Bulk modulus: calculated and measured

### perovskite SrCrO3
| source | value | notes |
|---|---|---|
| DFT-PBEsol | 193.3 GPa | calculated |
| DFT-r2SCAN | 194 GPa | calculated |
| PET-OMat-S (machine-learned potential) | 153 GPa | calculated |
| r2SCAN+rVV10 | 198.6 GPa | calculated |
| experiment | 178 GPa | perovskite, 298 K, high-pressure x-ray diffraction |

### CdCl2-type NiI2
| source | value | notes |
|---|---|---|
| DFT-r2SCAN | 17 GPa | calculated |
| r2SCAN+rVV10 | 25 GPa | calculated |
| r2SCAN+U+rVV10 | 24.1 GPa | calculated |
| experiment | 27.7 GPa | 300 K, Birch-Murnaghan fit, high-pressure X-ray diffraction |

### MgF2 (Pa-3)
| source | value | notes |
|---|---|---|
| r2SCAN+rVV10 | 119 GPa | calculated |
| DFT-r2SCAN | 116 GPa | calculated |
| PET-OMAD-S (machine-learned potential) | 105.4 GPa | calculated |
| DFT-PBEsol | 111.8 GPa | calculated |
| experiment | 123 GPa | PdF2 type |

### LiI (Fm-3m)
| source | value | notes |
|---|---|---|
| rVV10 | 22.7 GPa | calculated |
| PBE0 | 20.3 GPa | calculated |
| DFT-PBE | 19.8 GPa | calculated |
| DFT (LDA) | 25.92 GPa | calculated |
| DFT-PBEsol | 22.68 GPa | calculated |
| experiment | 16.84 GPa | NaCl structure, Murnaghan fit to 45 kbar, piston displacement compression |
| experiment | 17.2 GPa | rock-salt |

### scheelite-type YCrO4
| source | value | notes |
|---|---|---|
| DFT-r2SCAN | 155 GPa | calculated |
| r2SCAN+U | 156 GPa | calculated |
| experiment | 151 GPa | powder, XRD in diamond-anvil cell |

### MgGeO3 (Pnma)
| source | value | notes |
|---|---|---|
| r2SCAN+rVV10 | 137 GPa | calculated |
| experiment | 229 GPa | perovskite |

### orthorhombic GeS (Pnma)
| source | value | notes |
|---|---|---|
| DFT (LDA) | 45.43 GPa | calculated |
| r2SCAN+rVV10 | 31 GPa | calculated |
| optB88-vdW | 30.67 GPa | calculated |
| rVV10 | 30.69 GPa | calculated |
| DFT-r2SCAN | 23 GPa | calculated |
| experiment | 40.7 GPa | alpha-SnS type |

### black ZnP2
| source | value | notes |
|---|---|---|
| r2SCAN+rVV10 | 78 GPa | calculated |
| DFT-r2SCAN | 76 GPa | calculated |
| experiment | 64.5 GPa | single crystal, ultrasonic velocities |